Calculated properties

Q: What does SCAN+rVV10 give for Ca4Pt intermetallic [Pm-3m]?
A: The computed electronic band gap is 0.00 eV.

Task: estimate the HSE12s result for CaLa2AlO (calcium lanthanum aluminum oxide) [P4/mmm] (remark: without LO-TO splitting).
Answer: maximum zone-center phonon frequency (no LO-TO splitting) 330 1/cm

Q: What does r2SCAN give for RbKZnSn intermetallic [P2_1/m] ((001)-plane biaxial strain: +2.4%)?
A: The atomic volume is 38.0 Å³/atom.

Q: What does HSE06 give for TiNbSb (titanium niobium antimonide) [I4/mmm]?
A: The lowest Γ-point phonon frequency excluding acoustic modes (imaginary reported as negative) is 95.63 1/cm.

Task: estimate the r2SCAN result for BaPbS2 (barium lead sulfide) [Pm].
Answer: ρ 5.497 g/cm3, average nearest-neighbor distance 2.870 Å, unit-cell parameter a 4.496 Å, lattice parameter b 4.376 Å, lattice parameter c 6.276 Å and ∠(a, c) of the conventional cell 91.07 deg

Task: estimate the PBEsol result for KZn2BO3Cl2 [R32] ((0001)-plane biaxial strain: +0.75%) (remark: without LO-TO splitting).
Answer: maximum zone-center phonon frequency (no LO-TO splitting) 1244 1/cm

Task: estimate the GW (G0W0@HSE06) result for CdIn2SiN4 [I-42m] (pressurized to 15 GPa).
Answer: computed lowest direct bandgap 2.698 eV

Q: What does PBEsol give for Sr2MgCd3In2Sn2 [C2]?
A: The N(E) within ~0.4 eV of E_F is 0.266 states/eV per atom, the Γ-point frequency of the computational cell's topmost phonon branch is 225.3 1/cm and the SrMg2InSn–SrCd2InSn mixing energy (I4mm endmembers as reference) is -5.967 meV per atom.

Task: estimate the PBEsol result for Ta5NbAs2P4 [P1].
Answer: formation energy -0.90 eV atom⁻¹

Task: estimate the PET-MAD-S 1.6 (machine-learned potential) result for YHfNb2Ge2 (yttrium hafnium niobium germanide) [P4mm].
Answer: formation energy -0.66 eV atom⁻¹

Q: What does r2SCAN give for La5TiIn2N2 (lanthanum titanium indium nitride) [I4/mmm]?
A: The ρ is 6.676 g/cm3, the average nearest-neighbor distance is 2.604 Å, the unit-cell parameter a is 7.272 Å, the lattice parameter c is 9.407 Å and the mean Ti-site bond distance (CN = 2) is 1.994 Å.

Task: estimate the r2SCAN result for Cs2Ga2As2O [C2/m] ([100], [010] shear strain component = +2.25%) (remark: without LO-TO splitting).
Answer: maximum zone-center phonon frequency (no LO-TO splitting) 639 1/cm

Task: estimate the HSE06 result for Ti2InN [R-3m] (remark: without LO-TO splitting).
Answer: maximum zone-center phonon frequency (no LO-TO splitting) 591 1/cm

Task: estimate the PET-OMAD-S (machine-learned potential) result for Y2PtAg intermetallic [Fm-3m].
Answer: atomic volume 21.4 Å³/atom

Q: What does r2SCAN give for AuBS2 [I-42d]?
A: The ρ is 7.048 g/cm3, the average nearest-neighbor distance is 2.092 Å, the unit-cell parameter a is 5.351 Å, the lattice parameter c is 8.950 Å and the mean Au-site bond distance (CN = 4) is 2.498 Å.

Q: What does PBEsol give for ZnHgWO4 (zinc mercury tungsten oxide) [Cc]?
A: The harmonic average of the effective mass of holes over crystal directions is 0.666 m0, the Voigt–Reuss–Hill shear modulus is 31.16 GPa, the aggregate Young's modulus Y (VRH) is 80.62 GPa, the Γ-point frequency of the computational cell's topmost phonon branch is 899.3 1/cm, the Zn2WO4–Hg2WO4 mixing energy (C2/c endmembers as reference) is -95.31 meV per atom and the isotropic Poisson ratio (VRH) is 0.294.

Q: What does PBEsol give for La2CoSn intermetallic [R3m]?
A: The elastic stiffness c33 is 56.74 GPa, the elastic stiffness c44 is 43.93 GPa, the isotropic Poisson ratio (VRH) is 0.283, the polycrystalline longitudinal sound velocity is 3.389 km/s, the S-wave velocity of the polycrystalline material is 1.863 km/s and the elastic-constant Debye temperature T_D is 214.7 K.

Q: What does HSE06 give for Li2ZnSnS3Se [P1]?
A: The electron effective mass m* is 0.35 m0.

Task: estimate the r2SCAN result for Sn2Zn2Se3Te [C2] (remark: doubtful: it relaxed to a cell whose proportions differ from the given one's by over 8%).
Answer: computed electronic band gap 0.73 eV

Task: estimate the r2SCAN result for Sr2Au intermetallic [Cmce] (remark: without LO-TO splitting).
Answer: maximum zone-center phonon frequency (no LO-TO splitting) 108 1/cm

Task: estimate the HSE06 result for InGa2AlP4 (indium gallium aluminum phosphide) [P-4m2] ((001)-plane biaxial strain: +1%).
Answer: computed lowest direct bandgap 2.151 eV

Task: estimate the PET-OMAD-S (machine-learned potential) result for SnGe3C2 [P3m1] (+1.6% biaxial strain in the (0001) plane, other dimensions held) (remark: without LO-TO splitting).
Answer: maximum zone-center phonon frequency (no LO-TO splitting) 638 1/cm

Q: What does rVV10 give for Nb4C2SeSTe2 [Cm] ((100)-plane biaxial strain: +0.5%)?
A: The atomic volume is 18.8 Å³/atom.

Q: What does HSE06 give for AuRh intermetallic [P-6m2]?
A: The N(E) within ~0.2 eV of E_F is 0.472 states/eV per atom, the degree of spin polarisation around E_F is -54.52 % and the maximum site-projected spin moment is 1.426 Bohr magnetons.

Task: estimate the PBEsol result for Sc4Pb3Ge (scandium lead germanide) [Cm].
Answer: formation energy -0.48 eV atom⁻¹

Task: estimate the HSE06 result for MoPd5 intermetallic [P-62m].
Answer: N(E) within ~0.2 eV of E_F 0.573 states/eV per atom

Task: estimate the PBEsol result for tetragonal KN3 (-1% [100] uniaxial strain) (remark: without LO-TO splitting).
Answer: maximum zone-center phonon frequency (no LO-TO splitting) 2101 1/cm
Experimentally, unstrained KN3 (I4/mcm) has a highest zone-centre phonon of 2030 cm⁻¹ (powder, IR spectroscopy).

Q: What does r2SCAN give for Cs4Au2SbP [Amm2]?
A: The static k value is 12.9.

Task: estimate the PBEsol+DMFT result for BaIrRhO6 (barium iridium rhodium oxide) [P312] (+0.5% [0001] uniaxial strain).
Answer: largest persistent d-electron local moment in the paramagnet 0.056 Bohr magnetons, highest instantaneous on-site magnetic moment of the d electrons 1.275 Bohr magnetons and quasi-particle mass in units of the bare band mass 1.011

Q: What does HSE06 give for Rb2CdBr4 [I4/mmm]?
A: The elastic stiffness c33 is 30.59 GPa, the elastic stiffness c44 is 4.49 GPa, the isotropic Poisson ratio (VRH) is 0.320, the polycrystalline longitudinal sound velocity is 2.569 km/s, the S-wave velocity of the polycrystalline material is 1.322 km/s and the elastic-constant Debye temperature T_D is 131.4 K.

Q: What does EAM (force field) give for Mg2Pb3 intermetallic [R-3m] ([0001], [11-20] shear strain component = +3.6%) (remark: without LO-TO splitting)?
A: The maximum zone-center phonon frequency (no LO-TO splitting) is 189 1/cm.

Q: What does HSE06 give for Cs2PtCl2Br2 [Pmm2]?
A: The computed lowest direct bandgap is 3.368 eV.